* CaIrAl4Si2 [P4/mmm], Sr substituting for Ca, 1 in 4: HSE12s+SOC near-Fermi-level density of states (DOS, window half-width ≈ 0.4 eV) 0.177 states/eV per atom
* monoclinic titanium niobium carbide (Ti2Nb2C3) [C2/m], (001)-oriented surface, 15.8 Å thick film: r2SCAN+SOC near-Fermi-level density of states (DOS, window half-width ≈ 0.2 eV) 0.520 states/eV per atom
* orthorhombic strontium aluminum oxide (SrAl2O4) [Ama2]: GGA-PBEsol enthalpy of formation -3.07 eV atom⁻¹ [experimental value: SrAl2O4 (P21): formation enthalpy = -2325 kJ/mol (298 K, Barin's thermochemical tables)]
* tetragonal scandium gallium aluminum nitride (Sc3Ga3Al2N8) [P-4], neutral point defect V_Al (site 1 of 2), 32-atom simulation cell: HSE (remark: doubtful: the cell, or its vacuum, may be too small for this result) calculated widest gap in the density of states around EF 1.717 eV
* tetragonal TiNbSi2As2 [P4mm], point defect Mo_Ti, 1 out of 4: vdW-DF2 near-Fermi-level density of states (DOS, window half-width ≈ 0.4 eV) 0.294 states/eV per atom
* Sr2NiO3Cl, (100) film, around 8 angstroms thick, outermost nickel swapped out for vanadium: GGA-PBEsol calculated VBM–CBM gap 0.17 eV
* orthorhombic tantalum tungsten nitride (Ta3W2N5) [Amm2], neutral point defect V_Ta (site 3 of 3), 50-atom simulation cell: r²SCAN near-Fermi-level density of states (DOS, window half-width ≈ 0.4 eV) 0.270 states/eV per atom
* La-Rh-Zn compound La2Rh2Zn, (001) film, ~12 Å thick, indexed on the ordered crystal's axes, outermost Rh replaced by Pt: HSE calculated VBM–CBM gap 0.00 eV
* Nb2AlC MAX phase, point defect W_Al, 1 out of 8: r2SCAN+SOC near-Fermi-level density of states (DOS, window half-width ≈ 0.4 eV) 0.398 states/eV per atom
* monoclinic WMo2Se4Te2 [Cm], sheet, 2-layer: TASK (remark: doubtful) conduction band minimum below the vacuum level 4.52 eV
* cubic Zr-Co-Pd compound ZrCo4Pd [F-43m], neutral point defect V_Pd, 24-atom simulation cell: GGA-PBEsol near-Fermi-level density of states (DOS, window half-width ≈ 0.4 eV) 1.285 states/eV per atom, spin polarization P close to the Fermi level -63.62 %, total spin moment per cell 21.48 Bohr magnetons, largest on-site spin moment 1.490 Bohr magnetons
* tetragonal Ti-Cu-Bi compound Ti4CuBi2 [I4/mcm], (101)-oriented surface, 8.7 Å thick film: HISS calculated VBM–CBM gap 0.00 eV
* tetragonal magnesium cadmium sulfide (MgCdS2) [P-4m2], (100)-oriented surface, 6.1 Å thick film: HISS calculated Eg^dir 3.653 eV
* tetragonal Rh-Ni compound Rh5Ni [P4/mmm], (110)-oriented surface, 3.8 Å thick film: GGA-PBEsol γ_surf 2.79 J m⁻²
* monoclinic AuAsTe [C2/m], (100)-oriented surface, 17.7 Å thick film: r²SCAN (remark: doubtful) near-Fermi-level density of states (DOS, window half-width ≈ 0.2 eV) 0.326 states/eV per atom
* trigonal calcium copper arsenide (CaCu2As2) [P-3m1], (11-20)-oriented surface, 6.0 Å thick film: GGA-PBEsol γ_surf 0.85 J m⁻²